First-principles data

GGA-PBE predicts that triclinic Nb13Ta2C6N9 (P1) (middle pair) has a D(E) averaged from about 0.4 eV below to about 0.4 eV above EF of 0.451 states/eV per atom and an E_int of the pair (< 0 for attraction) of 0.015 eV.

GGA-PBEsol predicts that Li-site Zn in hexagonal LiNa2SbO4 (P-6m2) (under -1% of biaxial strain in the (0001) plane (on the ordered crystal's own axes), 1 in 4) has an energy of substitution of -0.45 eV.

GGA-PBE predicts that rhombohedral Al4CuRu (R-3m) (remark: doubtful: it includes the strain energy of another functional's geometry) has a heat of formation of -0.26 eV per atom.

PET-MAD-S 1.6+D3(BJ) (machine-learned potential) gives orthorhombic Sn2NBr (Pmn2_1) a heat of formation of -0.22 eV per atom.

In the lab, GeSe (Pnma) shows a smallest direct gap of 1.15 eV (single crystal, room-temperature absorption). r²SCAN gives rhombohedral GeSe (R3m) a calculated direct band gap of 0.341 eV.

GGA-PBEsol gives rhombohedral MoSi4C5 (R3m) a lattice parameter a of 3.087 Å and a length of lattice vector c of 39.27 Å.

GGA-PBEsol gives C-site B (site 3 of 4) in monoclinic ordered Si2.5Ge0.5C2 (Cm) (1 in 12) a D(E) averaged from about 0.4 eV below to about 0.4 eV above EF of 0.061 states/eV per atom.

MACE-MPA-0 (machine-learned potential) gives orthorhombic WVN2(1 0 0) surface (Imm2) (5.7 Å film) a surface energy σ of 1.92 J/m2.

Experiment gives bulk CdCl2 (R-3m) a band gap of 6.4 eV (single crystal, near-normal-incidence reflectance). GGA-PBEsol gives orthorhombic CdCl2(0 0 1) surface (Pnnm) (5.8 Å film) a calculated band gap of 2.53 eV.

PBE+D3(BJ) gives a nanosheet of monoclinic In3Se2S (Cm) (1 layer) an average nearest-neighbor distance ⟨dNN⟩ of 2.600 Å, a thickness d from the bottommost to the topmost atom of 5.484 Å, a lattice parameter a of 3.979 Å and a cell length b of 20.62 Å.

GGA-PBEsol predicts that Ge-site Ga (site 2 of 2) in tetragonal ZrHfGe2O8 (I-4) (1 in 4) has an energy of substitution of 1.63 eV.

Experiment gives the (10-10) surface of ZnO (P63mc) an ionisation energy of 7.82 eV ((10-10) face). PBE+D3+U predicts that wurtzite ZnO(10-10) surface (5.6 Å film) has a valence band maximum below the vacuum level of 6.18 eV.

GGA-PBEsol gives S-site Cl in trigonal ZnCdSSe (P3m1) (1 in 9) an energy of substitution of 0.80 eV.

optB88-vdW predicts that orthorhombic Sn2CuAu(0 0 1) surface (Pnnm) (8.8 Å film) has a calculated band gap of 0.00 eV.

GGA-PBEsol gives a neutral K-site vacancy in tetragonal Cu4KS3 (P4/mmm) (32-atom cell) an average outward displacement of the defect's nearest neighbors of -0.003 Å and a maximum host-atom displacement Δr_max of 0.044 Å.

r²SCAN gives rhombohedral NbAlN2 (R-3m) (remark: doubtful) an average band velocity magnitude at EF of 4.896 10⁵ m/s.

GGA-PBE predicts that Al substituting for Ge in Ge3Si3N8 (P-6) (1 in 6) has a lattice parameter a of 7.909 Å, a length of lattice vector c of 3.011 Å, a mean distance between the dopant and its 4 nearest neighbours of 1.853 Å and a per-atom volume change ΔV/V0 of 0.280 %.

GGA-PBEsol predicts that a neutral Li-on-Sc antisite in LiCoSc2 (Fm-3m) (32-atom cell) has a D(E) averaged from about 0.4 eV below to about 0.4 eV above EF of 0.687 states/eV per atom.

MACE-MPA-0 (machine-learned potential) predicts that a neutral Ge-site vacancy in rhombohedral Si2CGe (R3m) (28-atom cell, from the pure elements) has a formation energy of -1.35 eV.

HSE gives monoclinic Al4InP3As2 (Cm) a calculated band gap of 1.92 eV.

LDA gives monoclinic ordered MgI1.25Br0.75 (Cm) a cell volume per atom of 30.2 Å³/atom.

TPSS predicts that a sheet of Sb4Se3Te3 (remark: doubtful) has a CBM depth below vacuum of 4.60 eV.

GGA-PBE predicts that tetragonal ZnCu2(1 0 0) surface (I4/mmm) (6.6 Å film) (remark: doubtful: it includes the strain energy of another functional's geometry) has a surface energy σ of 1.38 J/m2.

r2SCAN+D3(BJ) predicts that a neutral Al-site vacancy (site 1 of 2) in trigonal Al2Ga3InSb6 (P3m1) (36-atom cell, from the pure elements) (remark: doubtful: it includes the strain energy of another functional's geometry) has a formation energy of 2.73 eV.

GGA-PBEsol predicts that P substituting for Se (site 1 of 3) in Hf2ZrSe6 (P-3m1) (1 in 24) (remark: doubtful) has a total magnetic moment per cell of 0.277 μB and a maximum site-projected spin moment of 0.050 μB.

LDA gives a neutral Ga-site vacancy in a sheet of GaSe (64-atom cell, Ga-rich) (remark: doubtful: it includes the strain energy of another functional's geometry) a formation energy of 2.72 eV.

GGA-PBEsol predicts that rhombohedral ordered Ga0.5Al1.5O3 (R3) has a lattice parameter a of 4.835 Å and a length of lattice vector c of 13.13 Å.

GGA-PBEsol gives a neutral S interstitial in HgZnS2 (P3m1) (36-atom cell) a maximum host-atom displacement Δr_max of 1.046 Å.

SCAN predicts that β-TaNO(0 0 1) surface (10.1 Å film) has a CBM depth below vacuum of 5.08 eV.

Experiment gives ZrO2 (phase not stated) an electron affinity of 2.5 eV. GGA-PBE predicts that t-ZrO2(1 0 0) surface (7.2 Å film) has a CBM depth below vacuum of 2.37 eV.

In experiments on TiZrBa2O6 (alloy, Pm-3m), the band gap is 3.3 eV (diffuse reflectance). HSE predicts that tetragonal TiZrBa2O6 (P4mm) has a calculated width of the largest electronic gap close to EF of 3.935 eV and a calculated E_LUMO − E_HOMO of 3.935 eV.

LDA gives a neutral Zn vacancy in MgZn2O3 (I-4m2) (30-atom cell) a total magnetic moment per cell of 1.996 μB and a maximum site-projected spin moment of 0.181 μB.